Simulation summary

| crystal | symmetry | case | method | remark | mean atomic volume [Å³ per atom] | lab value |
|---|---|---|---|---|---|---|
| PbZnS2 | R-3m | at 6 GPa | PET-OMat-S (machine-learned potential) | - | 19.8 | - |
| SiGe | Imm2 | -0.75% biaxial strain in the (100) plane | PBEsol | - | 21.2 | - |
| In3AsSb2 | I4/mmm, tetragonal | - | SevenNet-0 (machine-learned potential) | - | 27.2 | - |
| GeSi3C4 | P3m1, trigonal | -0.5% isotropic strain within the (0001) plane | PET-OMat-S (machine-learned potential) | - | 10.8 | - |
| MnTlNa4O4 | Pmn21, orthorhombic | - | PBE+U | - | 15.4 | - |
| VW3CN3 | Cm | - | PBE | - | 11.1 | - |
| Y2PCl3 | P4/mmm, tetragonal | +1.5% isotropic strain within the (100) plane | PBEsol | - | 26.8 | - |
| TlCuO2 | R-3m, rhombohedral | pressurized to 6 GPa | LAK | doubtful | 13.5 | - |
| Sn4GeSi7 | Pm, monoclinic | -2% isotropic strain within the (001) plane | PBEsol | - | 23.8 | - |
| wurtzite BeS | P63mc, hexagonal | pressurized to 10 GPa | PBE | - | 13.3 | - |
| Mo2NbSe4 | C2/m, monoclinic | [001] axis strained uniaxially by +3% | SevenNet-l3i5 (machine-learned potential) | - | 20.3 | - |
| TiTa2NbC4 | P2/m | +1.5% biaxial strain in the (001) plane | r²SCAN | - | 11.2 | - |
| CuPt-ordered GaAlAs2 | R3m | - | PBEsol | - | 23.0 | - |
| ZnCdO2 | P3m1, trigonal | - | PBE | - | 14.6 | - |
| fcc Ir | Fm-3m | - | PBE | - | 14.5 | volume 14.15 Å³/atom (diffraction) |
| Al2PAs | R3m, rhombohedral | - | GFN1-xTB (tight binding) | - | 21.4 | - |
| karrooite (MgTi2O5) | Cmcm | - | SevenNet-0+D3(BJ) (machine-learned potential) | - | 11.5 | volume 11.37 Å³/atom (diffraction) |
| Fe2Pt3Ni3 | P4mm | -1% uniaxial strain along [001] | MACE-MPA-0 (machine-learned potential) | - | 13.2 | - |
| CuMn3F8 | P2/m, monoclinic | - | AM05 | - | 12.2 | - |
| PbHfLaNaO6 | F-43m, cubic | - | SevenNet-0 (machine-learned potential) | - | 14.5 | - |
| Au3TaS2Te2 | Cmm2 | - | MACE-MPA-0 (machine-learned potential) | - | 28.4 | - |
| Mo2W2S7Se | Pm, monoclinic | - | MACE-MPA-0+D3(BJ) (machine-learned potential) | - | 18.0 | - |
| RuO4 | C2/c, monoclinic | - | PET-OMAD-S+D3(BJ) (machine-learned potential) | - | 14.9 | - |
| Hf3GeO8 | Immm | - | PBEsol | - | 11.6 | - |
| SrSn2Si2 | P-3m1 | - | PBE | - | 27.3 | - |
| Ti3HfO8 | P-4m2, tetragonal | +1% isotropic strain within the (100) plane | SevenNet-0+D3(BJ) (machine-learned potential) | - | 12.3 | - |
| AlGaIn2Se6 | P-6m2, hexagonal | - | PBEsol | - | 24.3 | - |
| SnGeSe2 | Cm, monoclinic | - | PET-OMat-S (machine-learned potential) | - | 26.2 | - |
| LiPSe2 | Cc, monoclinic | +1.6% isotropic strain within the (100) plane | PBEsol | - | 20.8 | - |
| alpha-Ti | - | - | r²SCAN | - | 17.3 | volume 17.64 Å³/atom (diffraction) |
| SnPbBr4 | P4/nmm, tetragonal | - | rVV10 | - | 31.2 | - |
| Al2AsSb | R3m, rhombohedral | -1.5% isotropic strain within the (0001) plane | PBE | - | 26.2 | - |